YIn6GaN8 [No. 111], Hg replacing In (Hg_In) (site 3 of 3), substitution level 1/12 by DFT (r2SCAN) -> substitution energy 3.5 eV
TlMnVCl6 [No. 149], (11-20)-oriented surface, film 12.6 angstroms in thickness by DFT (r2SCAN) -> magnetic moment per atom 0.8 Bohr magnetons per atom
HfTaNb [No. 156] by DFT (r2SCAN) -> E_f 0.1 eV/atom
Ni2GaP [P21/c], (001) surface, 7.8 Å film by hybrid DFT (HSE06) -> density of states within about 0.2 eV of the Fermi energy 0.373 states/eV per atom
CoPdAu2Sn4 [C2/m], (010) surface, 8.3 Å film by hybrid DFT (HSE06) -> calculated bandgap 0.0 eV
La2ZnTiO6 (lanthanum zinc titanate) [No. 14], Sc replacing La (Sc_La), substitution level 1/8 by hybrid DFT (HSE06) -> substitution energy 1.0 eV
Pt2BiSbAs2 [No. 4] by SevenNet-l3i5 (machine-learned potential) -> Hill-averaged shear modulus GH 27.28 GPa, E_VRH 75.19 GPa, maximum zone-centre vibrational frequency of the computational cell 205.2 cm⁻¹, formation energy referenced to the P213 phases of PtSbAs and PtBiAs 7.521 meV atom⁻¹, Poisson's ratio (Voigt–Reuss–Hill average) 0.378, vL (polycrystal) 3.539 km s⁻¹
A15 V3Sb, In replacing Sb (In_Sb), substitution level 1/8 by PBEsol+DMFT -> highest long-lived on-site d-electron moment in the paramagnetic (PM) phase 0.223 μ_B, maximum short-time (τ = 0) d-shell moment 1.922 μ_B
Na3Ag3Mn3Te5S [No. 8], two dopants in close proximity by DFT (r2SCAN) (remark: not the ground state) -> net μ_spin per cell 30 μ_B, maximum local spin moment 4.535 μ_B, pairwise interaction energy ΔE_int (positive = repulsive) -0.287 eV
ordered Ga0.25Al0.75N [No. 115] by DFT (r2SCAN) -> calculated widest gap in the density of states around EF 3.825 eV, calculated electronic gap between occupied and empty levels 3.825 eV [experiment: Ga0.25Al0.75N (alloy, P63mc): band gap = 5.2 eV (film, doped, 295 K, photoluminescence)]
Fe2Pd5Au [Pbam], neutral Pd vacancy (site 1 of 3), 32-atom cell by PBEsol+DMFT -> highest long-lived on-site d-electron moment in the paramagnetic (PM) phase 3.021 μ_B, maximum short-time (τ = 0) d-shell moment 3.117 μ_B
Y2PtZn3 [No. 25], Cd replacing Zn (Cd_Zn) (next to 2 Pt and 1 Zn), substitution level 1/24 by DFT-PBEsol -> substitution energy 0.5 eV
NaMnSi2O6 pyroxene, Pt replacing Mn (Pt_Mn), substitution level 1/4 by optPBE-vdW (remark: doubtful: it includes the strain energy of another functional's geometry) -> substitution energy 4.6 eV
NiAs-type AlAs [P63/mmc], Na substituting for Al, 1 in 18 by BEEF-vdW (remark: doubtful: it includes the strain energy of another functional's geometry) -> substitution energy 0.9 eV
LiSbO3 [R-3c], (11-20) surface, 10.4 Å film by hybrid DFT (HSE06) -> nearest-neighbor distance averaged over all atoms 1.903 Å, geometric slab thickness excluding atomic radii 9.890 Å, shortest interatomic distance 1.838 Å
V3PdCu [No. 107], (110)-oriented surface, film 8.5 angstroms in thickness by optPBE-vdW -> workfunction 4.8 eV